Q: What does DD-r2SCANH with spin-orbit coupling give for lead fluorobromide (PbBrF) in Pnma?
A: The calculated band gap is 4.58 eV.

Q: What does HSE06 give for TaHoO3 in Ima2 (remark: 4f levels left out)?
A: The calculated band gap is 2.45 eV.

Task: estimate the HSE06 result for Ta6Si2O11 in P-3m1.
Answer: calculated band gap 0.95 eV

Q: What does HSE06 give for BiLi2Na in Fm-3m?
A: The calculated band gap is 0.85 eV.

Task: estimate the PBEsol result for TiReC2 in P63/mmc.
Answer: calculated band gap 0.00 eV

Task: estimate the HSE06 result for SrHfO3 in Pnma.
Answer: calculated band gap 5.85 eV
Experiment gives SrHfO3 (Pnma) a band gap of 6.1 eV (film, spectroscopic ellipsometry).

Task: estimate the r2SCAN+rVV10 result for In2SrSe2S2 in F222.
Answer: calculated band gap 2.42 eV

Q: What does HSE06 give for SiO2 in C2/m?
A: The calculated band gap is 7.63 eV.
Measurements on SiO2 (phase not stated) find a band gap of 9.0 eV (indirect).

Q: What does PBEsol give for Tc4Mo3Ge in Im-3m?
A: The calculated band gap is 0.00 eV.

Q: What does HSE06 give for germanium dioxide (GeO2) in I41/amd?
A: The calculated band gap is 4.49 eV.
Measurements on GeO2 (rutile, P42/mnm) find a band gap of 4.68 eV.

Task: estimate the DD-r2SCANH with spin-orbit coupling result for Li2GeSe3 in Amm2.
Answer: calculated band gap 1.84 eV

Task: estimate the r2SCAN result for Rh6FeMn3 in Cm.
Answer: calculated band gap 0.00 eV

Task: estimate the r2SCAN result for AlMo2Nb in Fm-3m.
Answer: calculated band gap 0.00 eV

Q: What does r2SCAN give for Ta2YO6 in Pmc21?
A: The calculated band gap is 0.00 eV.

Q: What does HSE06 give for magnesium nitrate (Mg(NO3)2) in Pa-3?
A: The calculated band gap is 6.02 eV.

Task: estimate the HSE06 result for Sc4Ag3LiS8 in R-3m.
Answer: calculated band gap 2.20 eV

Q: What does HSE06 give for Li2RbI3 in Pmn21?
A: The calculated band gap is 4.61 eV.

Task: estimate the HSE06 result for SrMg2N2 in P63/mmc.
Answer: calculated band gap 2.58 eV

Q: What does HSE06 give for ammonium hexafluorosilicate ((NH4)2SiF6) in I4/m?
A: The calculated band gap is 9.16 eV.

Q: What does HSE06 give for BiInSe2 in P63/mmc (remark: without spin-orbit coupling)?
A: The calculated band gap is 0.00 eV.

Task: estimate the r2SCAN result for Ba3BN3 in P63/m.
Answer: calculated band gap 0.37 eV

Q: What does HSE06 give for MgCdSi2As4 in I-4?
A: The calculated band gap is 1.88 eV.

Q: What does r2SCAN give for ZrMgSb in P4/nmm?
A: The calculated band gap is 0.00 eV.

Q: What does r2SCAN give for Zn2SrO3 in Immm?
A: The calculated band gap is 1.86 eV.